Simulation summary

Compound & Symmetry & Case & Functional & Remark & Result & experiment \\
\hline
SnSi5C6 & Pmm2 & neutral O interstitial, 48-atom cell & DFT-PBEsol & - & calculated largest eigenvalue gap in the neighborhood of the Fermi level 0.684 eV; calculated gap between the highest occupied and lowest unoccupied levels 0.684 eV & - \\
ScAgCr$_{2}$O$_{8}$ & #119 & W on the Cr site ($\mathrm{W_{Cr}}$) (site 2 of 2), sublattice concentration 1/6 & M06-2X & - & calculated largest eigenvalue gap in the neighborhood of the Fermi level 4.418 eV; calculated gap between the highest occupied and lowest unoccupied levels 4.418 eV & - \\
ScInAl$_{2}$N$_{4}$ & #166 & P on the N site ($\mathrm{P_{N}}$) (site 4 of 5), 3.12% P substitution & HISS & - & calculated largest eigenvalue gap in the neighborhood of the Fermi level 2.479 eV; calculated gap between the highest occupied and lowest unoccupied levels 2.479 eV & - \\
CaNb$_{2}$O$_{6}$ & #12 & - & DSH & - & calculated largest eigenvalue gap in the neighborhood of the Fermi level 6.679 eV; calculated gap between the highest occupied and lowest unoccupied levels 6.679 eV & - \\
Na$_{2}$CdSTe & #156 & - & hybrid DFT (HSE06) & - & calculated largest eigenvalue gap in the neighborhood of the Fermi level 2.224 eV; calculated gap between the highest occupied and lowest unoccupied levels 2.224 eV & - \\
Zr$_{3}$S$_{2}$Se$_{3}$Te & - & neutral Zr monovacancy ($\mathrm{V_{Zr}}$) (next to 1 S, 4 Se and 1 Te) in a sheet, simulation box of 27 atoms & DFT-PBEsol & - & calculated largest eigenvalue gap in the neighborhood of the Fermi level 0.730 eV; calculated gap between the highest occupied and lowest unoccupied levels 0.730 eV & - \\
MgP$_{4}$ & #2 & Te on the P site ($\mathrm{Te_{P}}$) (4-fold site), sublattice concentration 1/24 & DFT (LDA) & - & calculated largest eigenvalue gap in the neighborhood of the Fermi level 0.203 eV; calculated gap between the highest occupied and lowest unoccupied levels 0.000 eV & - \\
PbCd$_{3}$Se$_{4}$ & #6 & - & HISS & - & calculated largest eigenvalue gap in the neighborhood of the Fermi level 1.471 eV; calculated gap between the highest occupied and lowest unoccupied levels 1.471 eV & - \\
InGa$_{5}$Al$_{2}$N$_{8}$ & #115 & neutral native Al interstitial ($\mathrm{Al_{i}}$), simulation box of 32 atoms & DFT (LDA) & - & calculated largest eigenvalue gap in the neighborhood of the Fermi level 1.361 eV; calculated gap between the highest occupied and lowest unoccupied levels 0.000 eV & - \\
HgZn$_{5}$Te$_{6}$ & #146 & Li on the Zn site ($\mathrm{Li_{Zn}}$) (site 1 of 3), sublattice concentration 1/10 & r2SCAN+D3(BJ)+SOC & - & calculated largest eigenvalue gap in the neighborhood of the Fermi level 1.065 eV; calculated gap between the highest occupied and lowest unoccupied levels 0.000 eV & - \\
InGa$_{3}$Al$_{4}$As$_{8}$ & #6 & neutral In monovacancy ($\mathrm{V_{In}}$), simulation box of 64 atoms & DFT (r2SCAN) & - & calculated largest eigenvalue gap in the neighborhood of the Fermi level 0.952 eV; calculated gap between the highest occupied and lowest unoccupied levels 0.000 eV & - \\
Bi3SbSe3 & P21/m & As substituting for Bi (next to 1 Sb and 5 Se), 1 in 12 & hybrid DFT (HSE06) & doubtful: the cells may differ in a second way, such as a distortion that only some of them made, so their differences needn't come from the stated change & calculated largest eigenvalue gap in the neighborhood of the Fermi level 0.882 eV; calculated gap between the highest occupied and lowest unoccupied levels 0.882 eV & - \\
pseudowollastonite-type SrSiO$_{3}$ & - & In on the Si site ($\mathrm{In_{Si}}$) (site 1 of 2), sublattice concentration 1/6 & DFT-PBEsol & - & calculated largest eigenvalue gap in the neighborhood of the Fermi level 3.691 eV; calculated gap between the highest occupied and lowest unoccupied levels 0.000 eV & - \\
MgPb$_{7}$Se$_{8}$ & #12 & Sb on the Se site ($\mathrm{Sb_{Se}}$) (site 4 of 4), 6.25% Sb substitution & hybrid DFT (HSE06) & - & calculated largest eigenvalue gap in the neighborhood of the Fermi level 0.683 eV; calculated gap between the highest occupied and lowest unoccupied levels 0.000 eV & - \\
InGaTe$_{2}$ & - & Ni on the In site ($\mathrm{Ni_{In}}$) in a sheet, sublattice concentration 1/9 & DFT (r2SCAN) & doubtful: the moment doesn't fit the electron count, so bands are partly filled on this k-mesh & calculated largest eigenvalue gap in the neighborhood of the Fermi level 0.673 eV; calculated gap between the highest occupied and lowest unoccupied levels 0.000 eV & - \\
wurtzite-derived Mg$_{2}$PN$_{3}$ & - & In on the P site ($\mathrm{In_{P}}$), sublattice concentration 1/8 & DFT (r2SCAN) & - & calculated largest eigenvalue gap in the neighborhood of the Fermi level 3.158 eV; calculated gap between the highest occupied and lowest unoccupied levels 0.084 eV & undoped Mg2PN3 (Cmc21): optical gap 5.0 eV (at an unstated temperature, by diffuse reflectance spectroscopy) \\
Sn2O3 & - & sheet & HSEsol & - & calculated largest eigenvalue gap in the neighborhood of the Fermi level 2.837 eV; calculated gap between the highest occupied and lowest unoccupied levels 2.837 eV & - \\
CaBiO3 & C2/c & neutral Bi vacancy (site 1 of 2), 40-atom cell & hybrid DFT (HSE06) & - & calculated largest eigenvalue gap in the neighborhood of the Fermi level 0.248 eV; calculated gap between the highest occupied and lowest unoccupied levels 0.000 eV & - \\
Tl$_{3}$TaS$_{4}$ & #217 & - & mBJ & - & calculated largest eigenvalue gap in the neighborhood of the Fermi level 3.262 eV; calculated gap between the highest occupied and lowest unoccupied levels 3.262 eV & band gap 2.7 eV (optical absorption edge) \\
Al7P4Sb3 & R3 & neutral Al vacancy (site 1 of 3), 42-atom cell & hybrid DFT (HSE06) & - & calculated largest eigenvalue gap in the neighborhood of the Fermi level 1.502 eV; calculated gap between the highest occupied and lowest unoccupied levels 0.000 eV & - \\
Al$_{3}$NP$_{2}$ & #156 & neutral P monovacancy ($\mathrm{V_{P}}$) (site 1 of 4), simulation box of 48 atoms & DFT (LDA) & - & calculated largest eigenvalue gap in the neighborhood of the Fermi level 0.302 eV; calculated gap between the highest occupied and lowest unoccupied levels 0.000 eV & - \\
Y$_{2}$ScN$_{3}$ & #36 & Cd on the Sc site ($\mathrm{Cd_{Sc}}$), 25% Cd substitution & DD-RSH-CAM & doubtful: the moment doesn't fit the electron count, so bands are partly filled on this k-mesh & calculated largest eigenvalue gap in the neighborhood of the Fermi level 1.921 eV; calculated gap between the highest occupied and lowest unoccupied levels 0.000 eV; net μ$_{spin}$ per cell 0.750 Bohr magnetons; maximum site-projected spin moment 0.184 Bohr magnetons & - \\
CaTiGe$_{2}$O$_{7}$ & #5 & F on the O site ($\mathrm{F_{O}}$) (site 2 of 4), sublattice concentration 1/21 & DFT-PBEsol & - & calculated largest eigenvalue gap in the neighborhood of the Fermi level 3.344 eV; calculated gap between the highest occupied and lowest unoccupied levels 0.000 eV & - \\
Sr4Zr4O11 & P1 & - & DFT-PBEsol & - & calculated largest eigenvalue gap in the neighborhood of the Fermi level 2.642 eV; calculated gap between the highest occupied and lowest unoccupied levels 0.265 eV & - \\